Within PBE+U, Ba2MnReO6 (R-3m) is found to have a net magnetization of 0.40 Bohr magnetons per atom. In experiments on Ba2MnReO6 (Fm-3m), the saturation moment per atom is 0.391 μB.